{"compound": "InS", "space_group": "P63/mmc", "system": "sheet, 4 layers", "measured": "bulk InS (Pnnm): smallest direct gap 2.44 eV (single crystal, 300 K, optical measurements)", "method": "HSE06", "calculated lowest direct bandgap [eV]": 1.954}
{"compound": "(010)-oriented BAlN₂ surface", "space_group": "#31", "system": "10.1 Å slab", "method": "PBEsol", "ionisation energy [eV]": 4.69}
{"compound": "NaLiTaNbO6", "space_group": "R3", "method": "MACE-MPA-0 (machine-learned potential)", "G_VRH [GPa]": 56.48, "E_VRH [GPa]": 142.2, "C11 [GPa]": 182.2, "C12 [GPa]": 49.22, "C13 [GPa]": 56.72, "C33 [GPa]": 195.1}
{"compound": "B2 ZnLa", "system": "Li on the Zn site, substitution level 1/16", "method": "r2SCAN", "remark": "doubtful: it includes the strain energy of another functional's geometry", "substitution energy [eV]": 0.69}